Ga₆S₇ (#156) by PBEsol => calculated direct band gap 1.52 eV
KNa4H4F (I4/m) by HSE06 => calculated direct band gap 5.40 eV
AlH₂O₅RbS (#40) by HSE06 => calculated direct band gap 6.50 eV
Ca₂Ge₃SnTe₆ (#6) by HSE06 => calculated direct band gap 1.26 eV
O₆SbSnY (#102) by HSE06 => calculated direct band gap 3.45 eV, calculated SOC-corrected band gap 3.46 eV, density ρ 6.18 g/cm³, formation energy ΔE_cp relative to the most competing phases 68 meV atom⁻¹
BiO₂SSc (#156) by HSE06 => calculated direct band gap 3.51 eV
BiKSe₂ (#166) by HSE06 => calculated direct band gap 2.10 eV [observed: BiKSe2 (alloy, Fm-3m): band gap 0.84 eV (diffuse reflectance)]
CHfN₄Th (#63) by HSE06 => calculated direct band gap 2.85 eV
Na5CuOTe2 (P4mm) by HSE06 => calculated direct band gap 2.27 eV
lithium metaplumbate (#15) by HSE06 => calculated direct band gap 2.48 eV
GeSe₄Sr₂ (#4) by HSE06 => calculated direct band gap 2.60 eV [observed: GeSe4Sr2 (Ama2): band gap 2.0 eV (optical)]
CI₃OSb (#99) by HSE06 => calculated direct band gap 0.52 eV
gallium(III) telluride (#9) by HSE06 => calculated direct band gap 1.58 eV
O₅SeTi (#9) by HSE06 => calculated direct band gap 4.44 eV
fergusonite lutetium tantalate (#15) by HSE06 => calculated direct band gap 5.90 eV
SrCa3N2Br2 (Pm) by HSE06 => calculated direct band gap 3.31 eV
potassium pentavanadate (#157) by r²SCAN => calculated direct band gap 2.58 eV
Ba2CaWO6 (R-3) by HSE06 => calculated direct band gap 4.36 eV [observed: Ba2CaWO6 (I4/m): band gap 3.6 eV (powder, diffuse reflectance)]
CsHTe·H₂O (#1) by HSE06 => calculated direct band gap 3.65 eV, calculated SOC-corrected band gap 3.49 eV
VSbO5 (Cmcm) by HSE06 => calculated direct band gap 3.33 eV
I₂InTl (#166) by HSE06+D3 => calculated direct band gap 1.91 eV, density ρ 5.87 g/cm³, formation energy ΔE_cp relative to the most competing phases 42 meV atom⁻¹
ordered In₀.₅Ga₀.₅S (#160) by HSE06 => calculated direct band gap 2.05 eV
PtSe (#127) by HSE06 => calculated direct band gap 1.06 eV
lanthanum metaphosphate (#15) by HSE06 => calculated direct band gap 7.64 eV
Hg2SO4 (Pmma) by HSE06 => calculated direct band gap 3.64 eV
Br₆Li₂Ti (#162) by HSE06 => calculated direct band gap 2.27 eV
sodium sulfite (#147) by HSE06 => calculated direct band gap 6.73 eV
As₂Ga₄Se₃ (#44) by HSE06 => calculated direct band gap 1.43 eV, density ρ 5.00 g/cm³, formation energy ΔE_cp relative to the most competing phases 6 meV atom⁻¹
barium tellurite (#160) by HSE06 => calculated direct band gap 2.53 eV [observed: BaTeO3 (P21/m): smallest direct gap 3.8 eV (powder, diffuse reflectance)]
HgMgO₄P (#2) by HSE06 => calculated direct band gap 4.21 eV
AlCl₄Hg (#2) by HSE06 => calculated direct band gap 3.98 eV
BBa₂F₂LiO₃ (#113) by r²SCAN => calculated direct band gap 4.33 eV